Relaxed structures from a DFT study of 2H-MoTe2 (P63/mmc) with Sn on 4.17% of the Mo sites (5.4×10²⁰ cm⁻³); bulk layered crystal, periodic array of neutral dopants, at the undoped r2SCAN+rVV10 lattice

They can include metastable forms, forms that only their symmetry keeps from distorting, and reference structures, such as a clean host or a free molecule. Many lattices were held, and may come from another functional.

A doped cell (23 Mo, 1 Sn and 48 Te atoms, net moment 2 μB), relaxed in r2SCAN+rVV10 on the undoped crystal's lattice:
72
Lattice="0 12.2706 0 -10.6266 6.1353 0 0 0 14.1809" pbc="T T T"
Te -8.671 7.042 1.739
Te -5.235 7.105 1.68
Te -1.774 7.243 1.702
Te -3.612 10.167 1.705
Te -10.615 10.456 1.735
Te -5.375 13.244 1.688
Te -1.94 13.172 1.743
Te -8.835 13.391 1.693
Te -7.004 16.313 1.703
Te -3.5 4.06 1.777
Te -7.119 10.196 1.79
Te -10.621 16.381 1.769
Mo -5.293 5.111 3.544
Mo -1.817 5.299 3.544
Mo -6.882 8.1 3.544
Sn -10.619 8.181 3.544
Mo -3.564 8.162 3.544
Mo -1.885 11.097 3.544
Mo -5.313 11.245 3.544
Mo -8.81 11.457 3.544
Mo -10.616 14.324 3.544
Mo -7.053 14.309 3.544
Mo -3.72 14.253 3.544
Mo -8.73 17.235 3.544
Te -3.499 4.06 5.31
Te -8.671 7.042 5.348
Te -7.119 10.196 5.298
Te -1.94 13.172 5.345
Te -10.62 16.381 5.319
Te -5.234 7.105 5.408
Te -1.774 7.244 5.387
Te -3.612 10.168 5.383
Te -10.615 10.456 5.352
Te -5.375 13.244 5.4
Te -8.835 13.39 5.395
Te -7.004 16.312 5.385
Te -3.542 2.045 8.836
Te 0 2.046 8.834
Te -8.856 5.113 8.836
Te -5.311 5.111 8.839
Te -1.771 5.113 8.836
Te -7.085 8.181 8.836
Te -3.542 8.181 8.844
Te 0 8.182 8.838
Te -8.855 11.249 8.836
Te -5.316 11.246 8.838
Te -1.771 11.248 8.836
Te -7.084 14.317 8.844
Mo -7.085 4.093 10.634
Mo -3.541 4.089 10.634
Mo 0 4.093 10.634
Mo -8.855 7.157 10.634
Mo -5.316 7.157 10.634
Mo -1.769 7.157 10.634
Mo -7.086 10.225 10.634
Mo -3.542 10.228 10.634
Mo 0 10.226 10.634
Mo -8.857 13.292 10.634
Mo -5.311 13.292 10.634
Mo -1.772 13.292 10.634
Te -3.542 2.045 12.432
Te 0 2.046 12.434
Te -8.857 5.113 12.432
Te -5.311 5.111 12.429
Te -1.771 5.113 12.432
Te -7.085 8.181 12.432
Te -3.542 8.181 12.424
Te 0 8.182 12.43
Te -8.855 11.249 12.432
Te -5.316 11.247 12.43
Te -1.771 11.248 12.432
Te -7.084 14.316 12.424
